DFT results

When FeMg3S8 in R-3, no. 148 is calculated with WC, the computed minimum direct energy gap is 0.832 eV.
When CdS2Zn in P3m1, no. 156 (+2% biaxial strain parallel to (0001)) is calculated with HSE06@PBE, the computed minimum direct energy gap is 2.431 eV.
When SnSi5 in P3m1 (-0.5% biaxial strain in the (0001) plane) is calculated with PBE0, the computed minimum direct energy gap is 1.737 eV.
We ran HSE06@PBE on Al2AsP in R3m, no. 160 (+0.75% biaxial strain parallel to (0001)) and found that its computed minimum direct energy gap is 2.789 eV.
Experiment gives Mo0.25W0.75S2 (alloy, P63/mmc) a band gap of 2.27 eV (1 layer, 300 K, scanning tunnelling spectroscopy). When W3MoS8 in P-6m2 (+3.6% shear strain between [0001] and [11-20]) is calculated with LDA, the computed minimum direct energy gap is 1.346 eV.
Experiment gives unstrained ClCs (Pm-3m) a band gap of 8.3 eV. When α-ClCs ((110) biaxial strain, ε_∥ = +1.5%, ε_⊥ = 0) is calculated with GW (G0W0 from PBE), the computed minimum direct energy gap is 7.362 eV.
When Ge2N2O in Cmc21, no. 36 is calculated with PBE0, the computed minimum direct energy gap is 4.984 eV.
When unstrained BiGeSbTe4 (trigonal, R-3m) is measured, the band gap is 0.2 eV. When BiGeSbTe4 in R3m, no. 160 (-0.5% biaxial strain parallel to (0001)) is calculated with LDA, the computed minimum direct energy gap is 0.261 eV.
We ran PBE0@PBE on In2MgSe4 in I-42d, no. 122 and found that its computed minimum direct energy gap is 2.429 eV.
When Pb2OS in P-4m2 is calculated with LDA (remark: doubtful: the gap is so narrow that the bands may be crossed or inverted), the computed minimum direct energy gap is 0.328 eV.
When GeMg4O8Si in P3m1, no. 156 is calculated with HSE06@PBE, the computed minimum direct energy gap is 5.914 eV.
In the lab, O3Y2 (cubic, Ia-3) shows a band gap of 5.6 eV. When O3Y2 in P6/mmm, no. 191 is calculated with GW (G0W0 from PBE), the computed minimum direct energy gap is 3.758 eV.